DFT results

[DFT (r2SCAN)] CaScPd2 (space group Fm-3m, cubic): volume = 19.4 Å³ per atom
[r2SCAN+rVV10] Zn2NCl (space group Pna21): volume = 16.4 Å³ per atom
[DFT (r2SCAN)] TiTa4B6 (space group Cmmm): volume = 10.5 Å³ per atom
[DFT (PBEsol)] Hf2NbC2 (space group C2/c, monoclinic): volume = 14.1 Å³ per atom
[r2SCAN+rVV10] Na2MgAlF7 (space group Imma): volume = 11.5 Å³ per atom [experiment: volume 11.72 Å³/atom (diffraction)]
[DFT (r2SCAN)] Ti6VO12 (space group R-3, rhombohedral): volume = 10.0 Å³ per atom
[hybrid DFT (HSE06)] Magnéli phase V5O9: volume = 10.1 Å³ per atom [experiment: volume 10.09 Å³/atom (diffraction)]
[DFT (r2SCAN)] Bi2ZnO6 (space group P42/mnm): volume = 12.8 Å³ per atom
[DFT (r2SCAN)] Ho4Ni10Al21 (space group C2/m, monoclinic): volume = 15.1 Å³ per atom
[r2SCAN+rVV10] RhSbTe (space group P213, cubic): volume = 22.1 Å³ per atom
[DFT (r2SCAN)] VMnGa8 (space group Pm-3m, cubic): volume = 18.0 Å³ per atom
[DFT (r2SCAN)] La6CoIn2 (space group P-62m, hexagonal): volume = 31.2 Å³ per atom
[HSE06+D3] Bi4As2Se3 (space group P-3m1, trigonal): volume = 26.4 Å³ per atom
[DFT (r2SCAN)] YPd5Sn (space group P4/mmm): volume = 18.0 Å³ per atom
[DFT (r2SCAN)] Cu2ZnGeTe2S2 (space group C2, monoclinic): volume = 22.5 Å³ per atom
[DFT (r2SCAN)] EuInN (space group P4/nmm, tetragonal): volume = 19.2 Å³ per atom
[DFT (r2SCAN)] CuZn2GaTe4 (space group I-42m, tetragonal): volume = 27.9 Å³ per atom
[DFT (r2SCAN)] CuRuO4 (space group Cmmm): volume = 10.1 Å³ per atom
[r2SCAN+rVV10] KNi2In9 (space group P6/mmm, hexagonal): volume = 23.5 Å³ per atom [experiment: volume 23.64 Å³/atom (293 K, diffraction)]
[r2SCANh] AgZnInSe3 (space group Cm, monoclinic): volume = 26.1 Å³ per atom
[r2SCAN+rVV10] LiSc4O5 (space group I4/m, tetragonal): volume = 10.4 Å³ per atom
[DFT (r2SCAN)] ordered Mg0.9375Zn0.0625Nb2O6 (space group C2, monoclinic): volume = 11.3 Å³ per atom
[r2SCAN+rVV10] face-centered cubic Rh, spin-unpolarized: volume = 13.6 Å³ per atom [experiment: Rh (Fm-3m): volume 13.75 Å³/atom (diffraction)]
[r2SCAN+rVV10] Zn2SiSe4 (space group I-42m, tetragonal): volume = 23.5 Å³ per atom